| compound | space group | case | theory | cell volume per atom [A^3/atom] | measured |
|---|---|---|---|---|---|
| Zn2HfPbO6 | #146 | - | SevenNet-0 (machine-learned potential) | 12.3 | - |
| InPbSi | P63/mmc | at 1.5 GPa | MACE-MPA-0 (machine-learned potential) | 24.7 | - |
| Co4GeSi3 | R3 | +1.5% uniaxial strain along [0001] | DFT-PBEsol | 11.0 | - |
| LaLuAl2O6 | #121 | uniaxial strain ε = +3.6% along [001] | DFT-PBE | 10.7 | - |
| Sr3P4 | Fdd2 | - | DFT-r2SCAN | 26.1 | volume = 25.90 Å³/atom (diffraction) |
| TaTe4 | P4/mcc | - | DFT-r2SCAN | 30.3 | TaTe4 (P4cc): volume = 28.89 Å³/atom (diffraction) |
| Rb2PdI6 | Fm-3m | +1.5% uniaxial strain along [111] | PET-OMat-S (machine-learned potential) | 42.0 | unstrained Rb2PdI6 (Fm-3m): volume = 38.87 Å³/atom (diffraction) |
| beta-SiBr4 | - | under 0.5 GPa pressure | rev-vdW-DF2 | 31.1 | SiBr4 (P21/c) at ambient pressure: volume = 33.91 Å³/atom (147 K, diffraction) |